Simulation summary

Compound	Symmetry	Case	Theory	Remark	Result	lab value
PtNiCo2	P4mm, no. 99	-	WC	-	density of states within about 0.2 eV of the Fermi energy 1.113 states/eV per atom; Fermi velocity averaged over the Fermi surface 2.295 10⁵ m/s; spin polarisation in the vicinity of the Fermi level -73.04 %; highest spin moment of any atom 1.878 μ_B	-
MgCuO2	Cm, no. 8	-	vdW-DF-cx	-	density of states within about 0.2 eV of the Fermi energy 0.730 states/eV per atom; spin polarisation in the vicinity of the Fermi level -65.24 %; highest spin moment of any atom 0.573 μ_B	-
CaGa2	P6_3/mmc, no. 194	external pressure of 2 GPa	DFT (PBE)	-	density of states within about 0.2 eV of the Fermi energy 0.131 states/eV per atom	-
L10 NiFe	-	-	DFT (r2SCAN)	-	density of states within about 0.2 eV of the Fermi energy 0.616 states/eV per atom; Fermi velocity averaged over the Fermi surface 4.927 10⁵ m/s; spin polarisation in the vicinity of the Fermi level -52.48 %; highest spin moment of any atom 2.910 μ_B	Fe0.5Ni0.5 (alloy, Fm-3m): ordered moment = 2.6 μB (for Fe, neutron diffraction and magnetometry)
NbNi4	I4/m	-	DFT (PBE)	-	density of states within about 0.2 eV of the Fermi energy 1.105 states/eV per atom	-
SrCaRu2O6	I-42m	-2% uniaxial strain along [100]	DFT (LDA)	-	density of states within about 0.2 eV of the Fermi energy 0.882 states/eV per atom; energy relative to the unstrained structure 2.223 meV per atom; uniaxial tensile stress (negative in compression) -2.714 GPa	-
MnCo3	Pm-3m, no. 221	-	DFT (r2SCAN)	-	density of states within about 0.2 eV of the Fermi energy 0.753 states/eV per atom; Fermi velocity averaged over the Fermi surface 3.261 10⁵ m/s; spin polarisation in the vicinity of the Fermi level -58.70 %; highest spin moment of any atom 3.506 μ_B	Co0.75Mn0.25 (alloy, Fm-3m): ordered moment = 0.6 μB (for Co, average moment)
CoNi2Ge6	I4/mmm, no. 139	with the lattice vectors of CoNi2Si6	WC+SOC	-	density of states within about 0.2 eV of the Fermi energy 0.253 states/eV per atom	-
Ga2TeS	R-3m	-	DFT (PBEsol)	-	density of states within about 0.2 eV of the Fermi energy 0.416 states/eV per atom; Fermi velocity averaged over the Fermi surface 8.659 10⁵ m/s	-
Nb3RuN4	P3m1, no. 156	-	DFT (r2SCAN)	-	density of states within about 0.2 eV of the Fermi energy 0.391 states/eV per atom	-
bcc Be	-	-	DFT (r2SCAN)	-	density of states within about 0.2 eV of the Fermi energy 0.100 states/eV per atom	-
Ti2Mo2CN3	P3m1, no. 156	-1.5% strain applied along the [0001] axis	DFT (PBE)	doubtful	density of states within about 0.2 eV of the Fermi energy 0.546 states/eV per atom; spin polarisation in the vicinity of the Fermi level -18.76 %; highest spin moment of any atom 0.332 μ_B	-